First-principles data

Task: estimate the r2SCAN meta-GGA result for LiLaO$_2$ (R$\bar{3}$m).
Answer: volumetric mass density 4.133 g cm⁻³, average nearest-neighbour interatomic distance 1.946 angstrom, lattice constant a 3.767 angstrom, c 17.44 angstrom and avg. NN distance at the Li site (2 neighbors) 1.778 angstrom

Task: estimate the MS1 result for ordered Cs$_{0.75}$Rb$_{0.25}$I (Cmmm) (on the lattice of Cs3RbBr4).
Answer: theoretical minimum direct band gap 4.812 eV

Task: estimate the PET-OMat-S (machine-learned potential) result for Ti$_3$RuNiCu (P4mm).
Answer: atomic volume 14.3 Å^3/atom

In the lab, K3AlP2 (P-1) shows a volume of 29.67 Å³/atom (diffraction).
Task: estimate the PBE0 result for K$_3$AlP$_2$ (Ibam).
Answer: atomic volume 29.0 Å^3/atom